1. TiSn3S6Se2 in P3m1: HSE06+D3(BJ) calculated largest gap near EF 1.030 eV, calculated ε(lowest unoccupied) − ε(highest occupied) 1.030 eV
2. Cd5ZnS4Se2 in P1: PBEsol calculated largest gap near EF 0.867 eV, calculated ε(lowest unoccupied) − ε(highest occupied) 0.867 eV
3. LiSc2NbN4 in Fmm2: HSE06 calculated largest gap near EF 1.620 eV, calculated ε(lowest unoccupied) − ε(highest occupied) 1.620 eV
4. CrAuSe4 in P2/m, Mo substituting for Cr, 1 in 4: HSE06 calculated largest gap near EF 0.544 eV, calculated ε(lowest unoccupied) − ε(highest occupied) 0.544 eV, cell spin magnetic moment 0.000 μ_B, highest spin magnetic moment among all atomic sites 3.136 μ_B
5. Ba3Au2Zn2As4 in P-3m1: r2SCAN0 calculated largest gap near EF 0.585 eV, calculated ε(lowest unoccupied) − ε(highest occupied) 0.585 eV
6. NaAg3S2 in Fd-3m, Ag_Na⁰, supercell of 24 atoms: PBEsol calculated largest gap near EF 0.269 eV, calculated ε(lowest unoccupied) − ε(highest occupied) 0.269 eV
7. Ag2HgI4 in I-4: HSE06 calculated largest gap near EF 2.248 eV, calculated ε(lowest unoccupied) − ε(highest occupied) 2.248 eV; vs observed: Ag2HgI4 (I-4): band gap 2.45 eV (nanostructure, diffuse reflectance)
8. KCdBiCl6 in P312, neutral Cl interstitial, 27-atom cell: DD-r2SCANH (remark: doubtful) calculated largest gap near EF 4.337 eV